Simulation summary

Crystal	Symmetry	Case	Theory	Remark	Result	lab value
vanadium(IV) sulfide	P-3m1	-	PBE+D3(BJ)	-	mean density of states in a window of roughly ±0.2 eV centred on EF 0.687 states/eV per atom; average Fermi velocity 3.399 10⁵ m/s	-
Ga3PAs2	P3m1	Sn_P, 1 out of 4	PBE	doubtful: it includes the strain energy of another functional's geometry	substitution energy E_sub 1.80 eV	-
ZnTiO2Cl2	-	freestanding sheet	PBE	doubtful	VBM depth below vacuum 7.52 eV	-
rock-salt TiC	Fm-3m	-	r²SCAN	-	Voigt-Reuss-Hill Poisson ratio ν_VRH 0.205; longitudinal wave velocity of the polycrystalline aggregate 10.31 km/s; S-wave velocity of the polycrystalline material 6.279 km/s; elastic Debye temperature θD 954.3 K	Poisson's ratio 0.19, longitudinal speed of sound 10.03 km/s (298 K), transverse speed of sound 6.1 km/s (ceramic, 96% dense, pulse-echo ultrasonic), Debye temperature 940 K (from elastic constants)
PtNiSi2(010)	Pmc21	11.6 Å thick film	PBE	doubtful: it includes the strain energy of another functional's geometry	surface energy per unit area 1.96 J m-2	-
ordered Sn0.6Si0.4	R-3m	V_Si^0 (next to 4 Sn), 30-atom supercell	PBE	-	mean density of states in a window of roughly ±0.4 eV centred on EF 0.235 states/eV per atom	-
Nb2WMoS8	Cm	sheet, 2 layers	PBE+D3(BJ)	-	WF 5.98 eV	-
In2ScGa3N6	Cm	-	MACE-MPA-0 (machine-learned potential)	-	incompressibility 122 GPa	-
ordered PtGe0.5Si0.5	Pmc21	-	PBE	-	ΔEf -0.53 eV per atom	-
Cd3SSe2	I-4m2	(100) surface, 6.5 Å film	r²SCAN	-	EA 4.01 eV	-
MoSSe	Pnma	-	r2SCAN+D3(BJ)-ATM	-	computed band gap 1.06 eV	MoSSe (P3m1): optical gap 1.68 eV (film, 1 layer, photoluminescence)
ordered In0.5Ga0.5Se	-	freestanding sheet	r²SCAN	doubtful	EA 4.10 eV	-
BiSbTe3	-	freestanding sheet	PBEsol+D3(BJ)	-	EA 4.55 eV	-
delafossite PdCoO2	R-3m	-	WC	-	mean density of states in a window of roughly ±0.4 eV centred on EF 0.299 states/eV per atom	-
Ga2SiTe	P3m1	(11-20) surface, 4.1 Å film	HSE06+D3(BJ)	-	EA 3.56 eV	-
FePt2Ni	P4/mmm	Ga substituting for Ni, 1 in 8	LDA	not the ground state; doubtful	total spin moment per cell 34.78 μ_B	-
Sn2GeSiO8	Cmmm	-	PBEsol	-	length of lattice vector a 6.362 Å; cell length b 6.491 Å; c-axis lattice parameter 6.021 Å	-
L12 PtAu3	-	V_Au^0, platinum-rich, 32 atoms/cell	PET-OMAD-S (machine-learned potential)	-	energy of formation 0.99 eV	-
Co3Ge2(11-20)	P-6m2	5.8 Å thick film	PBEsol	-	mean nearest-neighbor separation 2.348 Å; slab thickness between the outermost nuclei 4.237 Å; minimum nearest-neighbour distance 2.266 Å	-
BeGeP2	I-42d	Li substituting for Be, 1 in 8	LDA	doubtful: it includes the strain energy of another functional's geometry	substitution energy E_sub 1.12 eV	-
InAlB2Sb4(010)	Cm	10.1 Å thick film	r²SCAN	doubtful: it includes the strain energy of another functional's geometry	surface energy per unit area 0.35 J m-2	-
inverse perovskite Sc3InC	-	-	optB88-vdW	-	mean density of states in a window of roughly ±0.4 eV centred on EF 0.308 states/eV per atom	-
Mo3GeSi5	Fmm2	Sb substituting for Si (next to 3 Ge, 5 Mo and 2 Si), 1 in 15	PBEsol	-	substitution energy E_sub 2.26 eV	-
Ta2VC3(010)	C2/c	13.9 Å thick film	PBEsol	-	WF 4.24 eV	-
Hf2S	P63/mmc	(10-10) surface, 5.9 Å film	PBEsol	-	WF 4.03 eV	-
Al3PAs2	Imm2	V_Al^0 (next to 2 As and 2 P), 30-atom supercell, referenced to the pure elements	r²SCAN	-	energy of formation 5.03 eV	-
indium monobismuthide(001)	P4/nmm	20.1 Å thick film	LDA	-	WF 4.60 eV	-
MoTaTe4	P-6m2	V_Te^0 (next to 3 Mo), 24-atom supercell	PBE	-	mean density of states in a window of roughly ±0.4 eV centred on EF 0.575 states/eV per atom	-
Zr4N4Cl3Br	-	neutral Cl vacancy (site 1 of 2) in a sheet, 36-atom cell	r²SCAN	-	total spin moment per cell 1 μ_B; largest atomic spin magnetic moment 0.075 μ_B	-
O1-CoO2	P-3m1	sheet, 3 layers	rev-vdW-DF2	-	net magnetization 0.26 Bohr magnetons per atom	-
WMo3S5Se3	Cm	Sb_Mo (site 1 of 3), 1 out of 6	PBE	doubtful: it includes the strain energy of another functional's geometry	substitution energy E_sub 5.44 eV	-
InGaSeTe	P3m1	sheet, 2 layers	r²SCAN	doubtful	VBM depth below vacuum 5.46 eV	-